First-principles data

- C6N12O16 (P21/c, no. 14), P = 1 GPa: HSE06+D3 calculated smallest direct gap 4.132 eV
- Co3Sn2Sb (P4/mmm): PBEsol+SOC largest spin moment on one atom 0.701 μB, largest orbital moment on one atom, in size 0.051 μB
- rhombohedral CuLaO3, uniaxial strain ∥ [11-20]: +2%: BEEF-vdW volume 12.1 Å³ per atom [experimental value: unstrained CuLaO3 (R-3c): volume 11.54 Å³/atom (diffraction)]
- La-Au-Cu-Ga compound LaAuCuGa2 (P4/nmm, no. 129), (001)-plane biaxial strain: +1%: r2SCAN strain normal to the (001) plane -1.069 %